Simulation summary

hybrid DFT (HSE06) gives neutral antisite titanium on the gallium sublattice (Ti_Ga) in Ti2Ru3Ga intermetallic (space group #164) (supercell of 36 atoms) a N(E) within ~0.4 eV of EF of 0.363 states/eV per atom.
DFT (PBEsol) gives a neutral nitrogen interstitial defect (N_i) in magnesium scandium carbide Mg2Sc6C (space group #225) (supercell of 36 atoms) (remark: doubtful: the average over energy may be far from the value at the Fermi level itself, and can even change the other way) a N(E) within ~0.4 eV of EF of 1.111 states/eV per atom.
DFT (PBEsol) predicts that scandium incorporated on the titanium sublattice (Sc_Ti) in YTi2Co3 intermetallic (space group #123) (substituted fraction x = 1/8) has a N(E) within ~0.4 eV of EF of 0.840 states/eV per atom, a near-EF spin polarization of -2.89 %, a net spin magnetisation per cell of 1.462 μB and a highest spin moment of any atom of 0.343 μB.
rSCAN gives a neutral platinum vacancy defect (Vac_Pt) (next to 2 Pt and 8 Ti) in Ti3Pt5 intermetallic (space group #123) (supercell of 32 atoms) a N(E) within ~0.4 eV of EF of 0.521 states/eV per atom.
optB88-vdW gives Hf3Ta2S5Se5 (space group #156) a N(E) within ~0.4 eV of EF of 0.323 states/eV per atom.
HISS predicts that the yttrium zirconium nitride Y4ZrN5 (space group #87) has a N(E) within ~0.4 eV of EF of 0.125 states/eV per atom.
DFT (r2SCAN) gives CaNi4Al8 intermetallic (space group #12) a N(E) within ~0.4 eV of EF of 0.317 states/eV per atom.
DFT (LDA) predicts that the vanadium tantalum molybdenum sulfide V2TaMoS8 (space group #187) has a N(E) within ~0.4 eV of EF of 0.465 states/eV per atom, a near-EF spin polarization of -12.03 % and a highest spin moment of any atom of 0.770 μB.
hybrid DFT (HSE06) gives a neutral nickel vacancy defect (Vac_Ni) (next to 8 Ni and 4 Pd) in Pd4Ni5 intermetallic (space group #139) (supercell of 27 atoms) (remark: doubtful: the cells may be in different spin or electronic states, so their differences needn't come from the stated change) a N(E) within ~0.4 eV of EF of 0.376 states/eV per atom, a near-EF spin polarization of -47.64 %, a net spin magnetisation per cell of 16.87 μB and a highest spin moment of any atom of 1.273 μB.
rVV10 gives VNbO4 (space group P-6m2) (remark: doubtful) a N(E) within ~0.4 eV of EF of 0.436 states/eV per atom and a near-EF spin polarization of -31.53 %.
DFT (LDA) gives AlB2-type CrB2 (space group P6/mmm) a N(E) within ~0.4 eV of EF of 0.841 states/eV per atom, a near-EF spin polarization of 15.17 % and a highest spin moment of any atom of 0.199 μB. In the lab, it shows an ordered moment of 0.5 μB (hexagonal C32 (AlB2-type), single crystal, for Cr, neutron scattering).
HISS gives a neutral Mo vacancy (site 1 of 2) in NbWMo2C2 (space group P21) (24-atom cell) a N(E) within ~0.4 eV of EF of 0.361 states/eV per atom.
DFT (PBEsol) predicts that gold incorporated on the platinum sublattice (Au_Pt) in Pt2CuAl2 intermetallic (space group #127) (substituted fraction x = 1/12) has a N(E) within ~0.4 eV of EF of 0.260 states/eV per atom.
DFT (PBEsol) predicts that In substituting for Ge in Hf2PdGe2 (space group P4/mbm) (1 in 12) has a N(E) within ~0.4 eV of EF of 0.428 states/eV per atom.
r²SCAN+rVV10+SOC gives molybdenum incorporated on the zirconium sublattice (Mo_Zr) (8-fold site) in Zr5Pt3 intermetallic (space group #193) (substituted fraction x = 1/20) a N(E) within ~0.4 eV of EF of 0.837 states/eV per atom.
optPBE-vdW predicts that TaCo2Ni intermetallic (space group #123) has a N(E) within ~0.4 eV of EF of 0.695 states/eV per atom, a near-EF spin polarization of -33.12 % and a highest spin moment of any atom of 0.387 μB.